Simulation summary

DFT (PBEsol) predicts that Mn3ZnB4 (Pmmm) has a largest local moment of 1.64 Bohr magnetons, a saturation magnetic polarisation J$_s$ of 0.00 T, an absolute value of the spin polarization at E$_F$ of 0.00 % and an energy of the lowest non-ferromagnetic order relative to the ferromagnetic state of -24 meV per magnetic atom. Measurements on V2O3 (R-3c) find an ordered moment of 1.2 μB (for V). r2SCAN+rVV10 gives corundum-type V$_2$O$_3$ (remark: the magnetic order is undecided) a largest local moment of 1.35 Bohr magnetons and a saturation magnetic polarisation J$_s$ of 0.00 T. r2SCAN+U gives KCu3Ni3In(P2O7)4 (P2) a largest local moment of 1.74 Bohr magnetons, a saturation magnetic polarisation J$_s$ of 0.00 T and an energy of the lowest non-ferromagnetic order relative to the ferromagnetic state of -7 meV per magnetic atom. r2SCAN meta-GGA gives millerite-type NiSe (remark: the magnetic order is undecided) a largest local moment of 0.58 Bohr magnetons, a saturation magnetic polarisation J$_s$ of 0.00 T, an absolute value of the spin polarization at E$_F$ of 0.00 % and an energy of the lowest non-ferromagnetic order relative to the ferromagnetic state of -5 meV per magnetic atom. r2SCAN meta-GGA predicts that TaSnGdO$_6$ (P2$_1$/c) has a largest local moment of 6.84 Bohr magnetons, a saturation magnetic polarisation J$_s$ of 0.00 T and an energy of the lowest non-ferromagnetic order relative to the ferromagnetic state of -1 meV per magnetic atom. Experimentally, V2CuO6 (triclinic, P-1) has an ordered moment of 0.7 μB (for Cu, 0 K, powder neutron diffraction with NMR extrapolation). HSE06 hybrid DFT gives V$_2$CuO$_6$ (Cmmm) (remark: the magnetic order is undecided) a largest local moment of 0.75 Bohr magnetons, a saturation magnetic polarisation J$_s$ of 0.00 T and an energy of the lowest non-ferromagnetic order relative to the ferromagnetic state of 0.0 meV per magnetic atom. r2SCAN+U gives Ti$_2$ScO$_5$ (Cc) a largest local moment of 0.62 Bohr magnetons, a saturation magnetic polarisation J$_s$ of 0.13 T and an energy of the lowest non-ferromagnetic order relative to the ferromagnetic state of 1 meV per magnetic atom. r2SCAN meta-GGA gives PdPt5 (P-3m1) (remark: the magnetic order is undecided) a largest local moment of 0.29 Bohr magnetons, a saturation magnetic polarisation J$_s$ of 0.21 T, an absolute value of the spin polarization at E$_F$ of 25 % and an energy of the lowest non-ferromagnetic order relative to the ferromagnetic state of 1 meV per magnetic atom. r2SCAN meta-GGA gives CuPd$_3$ (P$\bar{3}$m1) (remark: the magnetic order is undecided) a largest local moment of 0.19 Bohr magnetons, a saturation magnetic polarisation J$_s$ of 0.09 T, an absolute value of the spin polarization at E$_F$ of 8 % and an energy of the lowest non-ferromagnetic order relative to the ferromagnetic state of 1 meV per magnetic atom. r2SCAN meta-GGA gives Cu$_3$Pt$_2$Mn$_2$ (C2/m) a largest local moment of 3.92 Bohr magnetons, a saturation magnetic polarisation J$_s$ of 0.00 T, an absolute value of the spin polarization at E$_F$ of 0.00 % and an energy of the lowest non-ferromagnetic order relative to the ferromagnetic state of -51.3 meV per magnetic atom. r2SCAN meta-GGA predicts that In$_4$Mo$_6$Mg$_2$Sc$_3$C$_6$ (P$\bar{3}$c1) has a largest local moment of 0.18 Bohr magnetons, a saturation magnetic polarisation J$_s$ of 0.00 T, an absolute value of the spin polarization at E$_F$ of 0.00 % and an energy of the lowest non-ferromagnetic order relative to the ferromagnetic state of -5 meV per magnetic atom. r2SCAN meta-GGA predicts that Al$_2$CuNiTa$_2$ (C2/m) (remark: the magnetic order is undecided) has a largest local moment of 0.22 Bohr magnetons, a saturation magnetic polarisation J$_s$ of 0.05 T, an absolute value of the spin polarization at E$_F$ of 25 % and an energy of the lowest non-ferromagnetic order relative to the ferromagnetic state of 3 meV per magnetic atom. r2SCAN+U predicts that Mo$_{17}$O$_{24}$ (R$\bar{3}$) has a largest local moment of 1.69 Bohr magnetons and a saturation magnetic polarisation J$_s$ of 0.00 T. r2SCAN meta-GGA gives CoTi$_5$Sb$_2$ (I4/mcm) a largest local moment of 0.88 Bohr magnetons, a saturation magnetic polarisation J$_s$ of 0.23 T, an absolute value of the spin polarization at E$_F$ of 1 % and an energy of the lowest non-ferromagnetic order relative to the ferromagnetic state of 5 meV per magnetic atom. r2SCAN meta-GGA gives BaGd6Sc7O13F (R3) (remark: the magnetic order is undecided) a largest local moment of 6.86 Bohr magnetons, a saturation magnetic polarisation J$_s$ of 0.32 T and an energy of the lowest non-ferromagnetic order relative to the ferromagnetic state of -1 meV per magnetic atom. r2SCAN meta-GGA gives Fe$_6$B$_5$C (Amm2) a largest local moment of 2.36 Bohr magnetons, a saturation magnetic polarisation J$_s$ of 1.51 T, an absolute value of the spin polarization at E$_F$ of 26 % and an energy of the lowest non-ferromagnetic order relative to the ferromagnetic state of 36.3 meV per magnetic atom. r2SCAN meta-GGA predicts that SnHf$_{30}$AuC$_{15}$TeBr$_{28}$ (Cm) has a largest local moment of 0.14 Bohr magnetons, a saturation magnetic polarisation J$_s$ of 0.01 T and an absolute value of the spin polarization at E$_F$ of 25 %. r2SCAN meta-GGA gives Ru$_2$MnPa (R$\bar{3}$m) a largest local moment of 4.08 Bohr magnetons, a saturation magnetic polarisation J$_s$ of 0.74 T, an absolute value of the spin polarization at E$_F$ of 7 % and an energy of the lowest non-ferromagnetic order relative to the ferromagnetic state of 33 meV per magnetic atom. r2SCAN meta-GGA gives CeCmO$_4$ (R$\bar{3}$m) (remark: the magnetic order is undecided) a largest local moment of 5.87 Bohr magnetons, a saturation magnetic polarisation J$_s$ of 0.88 T and an energy of the lowest non-ferromagnetic order relative to the ferromagnetic state of 3 meV per magnetic atom. r2SCAN+U gives Fe$_3$NiO$_6$ (P1) (remark: the magnetic order is undecided) a largest local moment of 3.87 Bohr magnetons, a saturation magnetic polarisation J$_s$ of 0.47 T and an energy of the lowest non-ferromagnetic order relative to the ferromagnetic state of -133 meV per magnetic atom. r2SCAN+U predicts that ordered Ba$_{0.25}$Sr$_{2.75}$Fe$_2$O$_6$ (C2/m) has a largest local moment of 3.73 Bohr magnetons, a saturation magnetic polarisation J$_s$ of 0.00 T and an energy of the lowest non-ferromagnetic order relative to the ferromagnetic state of -198 meV per magnetic atom. r2SCAN+rVV10 predicts that V$_2$AlSe$_4$ (Fd$\bar{3}$m) has a largest local moment of 2.13 Bohr magnetons, a saturation magnetic polarisation J$_s$ of 0.00 T, an absolute value of the spin polarization at E$_F$ of 0.00 % and an energy of the lowest non-ferromagnetic order relative to the ferromagnetic state of -8 meV per magnetic atom. r2SCAN meta-GGA predicts that MoLa$_6$Sb$_2$ (P$\bar{6}$2m) has a largest local moment of 0.82 Bohr magnetons, a saturation magnetic polarisation J$_s$ of 0.11 T and an absolute value of the spin polarization at E$_F$ of 45 %. r2SCAN meta-GGA gives Sc2Si (Pnma) a largest local moment of 0.49 Bohr magnetons, a saturation magnetic polarisation J$_s$ of 0.35 T, an absolute value of the spin polarization at E$_F$ of 13 % and an energy of the lowest non-ferromagnetic order relative to the ferromagnetic state of 27 meV per magnetic atom. r2SCAN+U gives V$_3$Ca$_2$Sr$_3$O$_{13}$ (P2$_1$/m) a largest local moment of 0.87 Bohr magnetons, a saturation magnetic polarisation J$_s$ of 0.00 T and an energy of the lowest non-ferromagnetic order relative to the ferromagnetic state of -4 meV per magnetic atom. r2SCAN+U gives Al$_7$Fe$_4$CsO$_{17}$ (P6$_3$/mmc) a largest local moment of 3.84 Bohr magnetons, a saturation magnetic polarisation J$_s$ of 0.00 T and an energy of the lowest non-ferromagnetic order relative to the ferromagnetic state of -70 meV per magnetic atom. r2SCAN meta-GGA gives NiPb (P4/nmm) (remark: the magnetic order is undecided) a largest local moment of 0.79 Bohr magnetons, a saturation magnetic polarisation J$_s$ of 0.00 T, an absolute value of the spin polarization at E$_F$ of 0.00 % and an energy of the lowest non-ferromagnetic order relative to the ferromagnetic state of -2 meV per magnetic atom. r2SCAN meta-GGA predicts that AuCuHf (P4/nmm) (remark: the magnetic order is undecided) has a largest local moment of 0.09 Bohr magnetons, a saturation magnetic polarisation J$_s$ of 0.05 T and an absolute value of the spin polarization at E$_F$ of 19 %. r2SCAN meta-GGA predicts that CuAl2Cr3S8 (R3m) has a largest local moment of 2.73 Bohr magnetons, a saturation magnetic polarisation J$_s$ of 0.00 T and an energy of the lowest non-ferromagnetic order relative to the ferromagnetic state of -6 meV per magnetic atom. r2SCAN+U gives V$_8$Co$_3$O$_{24}$ (P$\bar{1}$) a largest local moment of 2.96 Bohr magnetons, a saturation magnetic polarisation J$_s$ of 0.00 T and an energy of the lowest non-ferromagnetic order relative to the ferromagnetic state of -3 meV per magnetic atom. r2SCAN meta-GGA predicts that GdHS (P$\bar{6}$m2) has a largest local moment of 6.84 Bohr magnetons, a saturation magnetic polarisation J$_s$ of 0.00 T and an energy of the lowest non-ferromagnetic order relative to the ferromagnetic state of -4 meV per magnetic atom. r2SCAN+U predicts that TiCuLaSrO$_6$ (Pmma) has a largest local moment of 0.69 Bohr magnetons, a saturation magnetic polarisation J$_s$ of 0.00 T, an absolute value of the spin polarization at E$_F$ of 0.00 % and an energy of the lowest non-ferromagnetic order relative to the ferromagnetic state of -58 meV per magnetic atom.